1. MnP-type palladium monosilicide, at 4.5 GPa: r²SCAN cell volume per atom 14.4 Å^3/atom; vs observed: PdSi (Pnma) at ambient pressure: volume 14.51 Å³/atom (diffraction)